Computed values

Within TASK, silver tetracyanoborate (AgBC4N4) (P-43m) (remark: doubtful) is found to have a hole mass (harmonic mean over directions) of 5.424 m_e.

Al4AsInSb4 (I-4) was studied in v2-sregTM (remark: doubtful), where its mean electron mass equals 0.32 electron masses.

AsGa3In3NP4 (P1) (ε_biax = +1.5% in the (010) plane, all other strains zero) was studied in HSE06 hybrid DFT, where its calculated band gap equals 0.86 eV.

Within r2SCAN+SOC, ZrTiN2 (C2) is found to have a calculated band gap of 0.00 eV.

Experiment gives TiO2 (Pbcn) a bulk modulus of 206 GPa (quasi-hydrostatic compression in a laser-heated diamond anvil cell). Within GFN1-xTB (tight binding), titanium dioxide-II is found to have a bulk modulus of 147 GPa.

Within r2SCAN meta-GGA, Pt3Rb2S4 (Fmmm) (-3% (001) biaxial strain) (remark: doubtful) is found to have a hole mass (harmonic mean over directions) of 1.713 m_e.

GeP2Sn (I-42d) was studied in optB88-vdW, where its energy of formation equals 0.15 eV per atom.

As measured, unstrained MnCo2Si (full-Heusler, Fm-3m) has a band gap of 0 eV (metallic, no gap). Within TM, Heusler MnCo2Si (Fm-3m) (+1.2% biaxial strain in the (001) plane) is found to have a calculated band gap of 0.00 eV.

Within r2SCAN meta-GGA, Fe14AlSn (Cmmm) is found to have a net moment of 2.29 μB per atom.

Within AM05, Se3Sn4Ta4Te (I4mm) is found to have a density of states within about 0.4 eV of the Fermi level of 0.439 states/eV per atom.

Cd2OTe (I-42d) (-1.5% biaxial strain in the (100) plane) was studied in PET-OMAD-S (machine-learned potential), where its energy relative to the unstrained cell equals 1.427 meV/atom and its mean in-plane stress, positive in tension equals -0.588 GPa.

O8Pt4Sr (R-3m) was studied in WC (remark: doubtful: the cells may be in different spin or electronic states, so their differences needn't come from the stated change), where its density of states within about 0.4 eV of the Fermi level equals 0.693 states/eV per atom.

RbBe4As3 (P4/mmm) (on the lattice of CsBe4As3) was studied in r2SCAN meta-GGA, where its mean electron mass equals 0.39 electron masses.

CuFeO3 (R-3) was studied in r2SCAN meta-GGA, where its largest spin moment on one atom equals 2.221 μB.

Within rev-vdW-DF2, HfSe2Te2Zr (P-3m1) (+1% (0001) biaxial strain) is found to have a volume of 27.9 Å³ per atom.

Cd4ZnSTe4 (Cm) was studied in GGA-PBEsol, where its hole mass (harmonic mean over directions) equals 0.153 m_e.